| Crystal | Space group | System | observed | Method | Remark | Result |
|---|---|---|---|---|---|---|
| monoclinic Br$_{6}$CsLi$_{4}$Rb | C2/m, no. 12 | - | - | PBEsol+D3(BJ) | - | volume 26.4 Å³ per atom |
| hexagonal GeNi$_{2}$SiY$_{2}$ | P$\bar{6}$m2, no. 187 | - | - | HSE06 | - | density of states within about 0.2 eV of the Fermi level 0.762 states/eV per atom |
| purple plague (AuAl$_{2}$) | - | +2.4% biaxial strain in the (001) plane, other dimensions held | - | HSE06 | - | lowest optical phonon at the zone centre (negative if imaginary) 203.7 cm⁻¹ |
| FeCoScGe2 | I-4m2 | - | - | r2SCAN | - | lowest optical phonon at the zone centre (negative if imaginary) 134.1 cm⁻¹ |
| gamma2′-AuCd | - | - | volume = 18.27 Å³/atom (diffraction) | PET-MAD-S 1.6 (machine-learned potential) | - | volume 18.8 Å³ per atom |
| hexagonal HgInSe | P$\bar{6}$m2, no. 187 | - | - | r2SCAN | - | volume 32.9 Å³ per atom |
| rhombohedral Al$_{3}$Mo$_{2}$Ni | R$\bar{3}$m, no. 166 | - | - | PBEsol | without LO-TO splitting | highest zone-center phonon 591 cm⁻¹ |
| Cu2GeS2Te | Imm2 | - | - | HSE12s | - | calculated band gap 1.14 eV |
| CsI2 | C2/m | +4.5% shear strain between [010] and [100] | - | r2SCAN | - | static dielectric constant 11.2 |
| monoclinic sulfurous dichloride | P2$_{1}$/m, no. 11 | at 2 GPa | - | r2SCAN+D3(BJ) | without LO-TO splitting | highest zone-center phonon 1247 cm⁻¹ |
| rhombohedral F$_{6}$In$_{2}$RbY | R3, no. 146 | at 3 GPa | - | PBEsol | without LO-TO splitting | highest zone-center phonon 460 cm⁻¹ |
| Pb4SnS4Se | R-3m | +2% biaxial strain in the (0001) plane, other dimensions held | - | PBEsol | - | energy relative to the unstrained cell 7.981 meV/atom; mean in-plane stress, positive in tension 2.381 GPa |
| rhombohedral As$_{2}$Ga$_{5}$N$_{3}$ | R3m, no. 160 | - | - | HISS | - | volume 15.1 Å³ per atom |
| rhombohedral Ag$_{3}$AuSe$_{2}$ | R32, no. 155 | +2% uniaxial strain along [11-20] | - | PBEsol | - | density of states within about 0.2 eV of the Fermi level 0.066 states/eV per atom; energy relative to the unstrained cell 0.631 meV/atom; uniaxial stress, positive in tension 0.490 GPa |
| hexagonal molybdenum diboride | P6$_{3}$/mmc, no. 194 | - | MoB2 (phase not stated): density = 7.7 g/cm³ | r2SCAN | - | density 7.134 g/cm³; mean distance to the nearest neighbour 1.935 Å; lattice constant a 3.014 Å; lattice constant c 13.91 Å; mean distance from the Mo site to its 10 nearest neighbours 2.337 Å |
| VMo2 | P-3m1 | - | - | PBEsol | without LO-TO splitting | highest zone-center phonon 263 cm⁻¹ |
| trigonal Ba$_{2}$O$_{6}$Os | P$\bar{3}$m1, no. 164 | - | - | r2SCAN | - | static dielectric constant 22.1 |
| cubic Ba$_{2}$IrNiO$_{6}$ | Fm$\bar{3}$m, no. 225 | - | - | HSE06 | - | lattice constant a 8.035 Å; density 7.960 g/cm³; mean distance to the nearest neighbour 2.125 Å |
| tetragonal CaSe$_{2}$Y | P4/mmm, no. 123 | - | - | PBEsol | - | phonon-limited resistivity at 300 K 20.5 μΩ cm |
| trigonal As$_{2}$Na$_{2}$Th | P$\bar{3}$m1, no. 164 | +1.2% biaxial strain in the (11-20) plane | - | LC-ωPBE | without LO-TO splitting | highest zone-center phonon 202 cm⁻¹ |
| tetragonal AlB$_{2}$N$_{2}$P | I$\bar{4}$m2, no. 119 | - | - | PBEsol | - | transverse speed of sound in a polycrystal 7.205 km/s; elastic Debye temperature 1126 K |
| tetragonal yttrium oxytelluride | I4/mmm, no. 139 | +1.6% biaxial strain in the (110) plane | - | HSE06 | - | calculated band gap 1.64 eV |
| orthorhombic Cd$_{2}$HgSSeTe$_{2}$Zn | Pmm2, no. 25 | - | - | SevenNet-l3i5 (machine-learned potential) | - | transverse speed of sound in a polycrystal 1.552 km/s; elastic Debye temperature 166.4 K |
| tetragonal AlInZr$_{2}$ | P4/mmm, no. 123 | - | - | SG4 | - | lowest optical phonon at the zone centre (negative if imaginary) 105.7 cm⁻¹ |
| hexagonal Ag$_{3}$Ta | P$\bar{6}$m2, no. 187 | - | - | RPA@r2SCAN | - | formation energy 0.19 eV per atom |
| CsLi2F3 | I4/mmm | - | - | RPA@r2SCAN | doubtful: it includes the strain energy of another functional's geometry | formation energy -3.00 eV per atom |
| orthorhombic cadmium diphosphide | - | -1.2% biaxial strain in the (001) plane | unstrained CdP2 (Pna21): volume = 23.07 Å³/atom (diffraction) | PBEsol | - | volume 22.5 Å³ per atom |
| Zr6Cr3Ir2Pd | Cmmm | - | - | PBEsol | - | volume 16.9 Å³ per atom |
| hexagonal FrTe$_{2}$Y | P6$_{3}$/mmc, no. 194 | - | - | optB86b-vdW | - | formation energy -1.41 eV per atom |
| orthorhombic HgMgSe$_{2}$ | Pmc2$_{1}$, no. 26 | +3.6% biaxial strain in the (001) plane | - | LDA | - | volume 28.2 Å³ per atom |
| Heusler TiPd2Sn | Fm-3m | - | - | MACE-MPA-0 (machine-learned potential) | - | volume 16.9 Å³ per atom |
| MgSc2Pt2 | Immm | - | - | PET-OMat-S (machine-learned potential) | - | formation energy -0.99 eV per atom |